Computed values

HSE06 gives Ba2N2H (No. 15) a bulk modulus of 32 GPa.
PBEsol gives orthorhombic OsB2 (No. 59) (+2% isotropic strain within the (001) plane) an electron-phonon interaction constant lambda of 0.566 and an electron mean free path at room temperature of 5.160 nm. In experiments on unstrained OsB2 (orthorhombic, Pmmn), the electron–phonon coupling constant is 0.41 (ceramic, by McMillan's formula, heat capacity and Tc).
PBEsol gives Sc3In2Al (P4/mmm) an average DOS within approximately ±0.4 eV of the Fermi level of 0.841 states/eV per atom.
PBEsol predicts that NbVW (No. 164) has an elastic stiffness c33 of 285.5 GPa, an elastic stiffness c44 of 63.29 GPa, a Γ-point frequency of the computational cell's topmost phonon branch of 274.7 cm⁻¹, an enthalpy of mixing ΔH_mix from the P-3m1 end members V2W and Nb2W of 31.04 meV/atom, a Poisson's ratio (Voigt–Reuss–Hill average) of 0.398 and a v_L (polycrystal) of 5.008 km/s.
PBEsol gives SrAl2Bi2 (P63/mmc) an elastic stiffness c44 of 23.17 GPa, a Poisson's ratio (Voigt–Reuss–Hill average) of 0.261, a v_L (polycrystal) of 3.485 km/s, a v_t (polycrystal) of 1.982 km/s and a Debye temperature Θ_D from the average sound velocity of 207.5 K.
WC predicts that AgCd2GaTe4 (No. 121) has a theoretical E_g^dir of 0.382 eV.
PET-OMat-S (machine-learned potential) gives Y3LuAl4 (Im-3m) a VRH shear modulus G of 31.81 GPa, a polycrystalline Young's modulus (Hill) of 82.08 GPa, a Γ-point frequency of the computational cell's topmost phonon branch of 280.3 cm⁻¹, an enthalpy of mixing ΔH_mix from the Pm-3m end members YAl and LuAl of 2.389 meV/atom and a Poisson's ratio (Voigt–Reuss–Hill average) of 0.290.
r2SCAN-L gives W2RuNi (No. 25) a Fermi velocity averaged over the Fermi surface of 3.427 10⁵ m/s.
PBEsol gives Cd3Hg2S4Te (Imm2) (-3% biaxial strain in the (100) plane) (remark: doubtful: it relaxed to a cell whose proportions differ from the given one's by over 8%) a wavenumber of the lowest-lying optical phonon at the Brillouin zone centre (negative if imaginary) of 14.10 cm⁻¹.
GFN1-xTB (tight binding) predicts that Ag7Al (Fm-3m) has a volume per atom of 18.5 Å³/atom.
PBEsol predicts that Y2O2ClBr (No. 99) has a crystal density of 4.933 g/cm3, a mean nearest-neighbor separation of 2.500 Å, a unit-cell parameter a of 3.807 Å and a mean bond length between the Y site and its 4 nearest neighbours of 2.212 Å.
HSE06 gives AlB2-type HfB2 a volume per atom of 9.9 Å³/atom. As measured, it has a volume of 9.90 Å³/atom (diffraction).